Simulation summary

At the r2SCAN meta-GGA level, Sn2CuIn [P4/mmm] shows a product of resistivity and electron mean free path along the c direction of 8.888 10⁻¹⁶ Ω m².
At the AM05 level, Sc2TiN [Immm] shows a density of states within about 0.2 eV of the Fermi energy of 0.835 states/eV per atom and an average vF of 2.281 10⁵ m/s.
At the r2SCAN meta-GGA level, Ti2TaMo3 [P2/m] shows an electron-phonon resistivity at 300 K of 24.5 μΩ·cm.
According to r2SCAN meta-GGA, TiMo3N4 [P-3m1] has a volume of 9.9 Å3/atom.
At the DFT-LDA level, CdSnSe [P3m1] shows a lowest zone-centre optic mode frequency (negative when imaginary) of 76.25 cm-1.
According to TM, TaTi2Al4 [I4/mmm] has a volume of 16.0 Å3/atom.
According to DFT (PBEsol), PdTeO4 [C2/c] (remark: doubtful) has a hole effective mass (harmonic mean over directions) of 3.823 m_0.
According to r2SCAN meta-GGA, Nb4AlSnC2 [P-6m2] has a phonon-limited basal-plane resistivity at 300 K of 19.55 μΩ·cm, a ρph(300 K) along c of 140.1 μΩ·cm, an electron-phonon coupling parameter of 0.651 and a 300 K electron mean free path of 5.367 nm.
At the r2SCAN meta-GGA level, BaNiCu [P-6m2] shows a heat of formation of 0.11 eV atom⁻¹.
According to PET-OMat-S (machine-learned potential), CuCoP [P4/nmm] (remark: doubtful: the cell is unstable against strain in DFT) has a G_Hill of 29.45 GPa, a polycrystalline Young's modulus (Hill) of 83.13 GPa, a C11 of 223.0 GPa, a C12 of 98.41 GPa, a C13 of 119.5 GPa and a C33 of 306.7 GPa.
In experiments on unstrained Ba2ZrO4 (I4/mmm), the volume is 17.16 Å³/atom (diffraction). At the r2SCAN meta-GGA level, Ruddlesden-Popper Ba2ZrO4 [I4/mmm] (uniaxial [100] strain of +2%) shows a volume of 17.1 Å3/atom.
According to DFT (PBEsol), Be3HgS3Se [P3m1] has an elastic Debye temperature θD of 374.4 K.